At the r2SCAN+SOC level, trigonal Ga2Pd2ScBa (P-3m1, no. 164) (constrained to the BaYPd2Ga2 lattice) shows a N(E) within ~0.2 eV of EF of 0.786 states/eV per atom.

At the DFT-PBEsol level, CdSiP2 (I-42d) (+1.5% uniaxial strain along [100]) shows a mean atomic volume of 21 Å3/atom.

According to DFT (LDA), Ba2Au4ZnGaIn2 (C222) has a N(E) within ~0.4 eV of EF of 0.550 states/eV per atom.

According to DFT (LDA), rhombohedral Ga3AlYSr (R3m, no. 160) has a formation energy from the elements of -0.5 eV per atom.

According to DD-r2SCANH, monoclinic Ga2AlAg3O6 (C2/m, no. 12) (+2% [001] uniaxial strain, lateral dimensions fixed) has a calculated direct band gap of 2.809 eV.

At the DFT-PBEsol level, A15 SnV3 (Pm-3n, no. 223) shows a formation energy from the elements of -0.1 eV per atom. When it is measured, the formation enthalpy is -66.9 kJ/mol (cubic, 298 K).

According to DFT-HSE06, cubic Sr3SiO5 (P-43m, no. 215) (constrained to the Ba3SiO5 lattice) has a calculated VBM–CBM gap of 4.1 eV.

According to DFT-r2SCAN, orthorhombic Sr4SeTe3 (Cmmm, no. 65) has a density of 4.688 g/cm3, a mean nearest-neighbor separation of 3.266 Å, a cell length a of 9.342 Å, a unit-cell edge length b of 13.20 Å, a unit-cell edge length c of 4.665 Å and a mean distance between the strontium site and the 6 closest atoms of 3.302 Å.

At the DFT-r2SCAN level, monoclinic Hg4ZnMgSe4Te2 (Cm, no. 8) shows a minimum first-shell distance around Zn of 2.437 Å and a longest Zn–neighbour distance in the first coordination sphere of 2.637 Å.

At the DFT-r2SCAN level, InGaAlVAs4 (Pm) shows a mean atomic volume of 24 Å3/atom.

At the DFT-r2SCAN level, Ag2GaBO4 (I-4) (+1.5% biaxial strain in the (001) plane, other dimensions held) shows a calculated direct band gap of 1.207 eV.

At the DFT-r2SCAN level, tetragonal AlInBeSe4 (I-4, no. 82) shows a formation energy from the elements of -0.9 eV per atom.

At the DFT-HSE06 level, antiperovskite SnCa3O (Pm-3m, no. 221) (-1.5% [111] uniaxial strain) shows a calculated direct band gap of 0.410 eV, a strain-induced change in total energy of 2.059 meV/atom and an applied uniaxial stress (σ > 0 for tension) of -1.970 GPa.

At the DFT-PBEsol level, tetragonal AlZrN2 (I41/amd, no. 141) (constrained to the NbAlN2 lattice) shows a N(E) within ~0.2 eV of EF of 0.205 states/eV per atom.

According to DFT-r2SCAN, hexagonal CsBr (P63/mmc, no. 194) has a cell length a of 5.017 Å, a unit-cell edge length c of 8.894 Å, a density of 3.645 g/cm3, a mean nearest-neighbor separation of 3.652 Å and an avg. distance from Cs to its 6 NNs of 3.652 Å. Experiment gives CsBr (cubic, Pm-3m) a density of 4.44 g/cm³.

According to DFT-r2SCAN, ZrS (P4/nmm) (-1.6% biaxial strain in the (110) plane) has a mean atomic volume of 18 Å3/atom. Experimentally, unstrained ZrS (P4/nmm) has a volume of 19.88 Å³/atom (diffraction).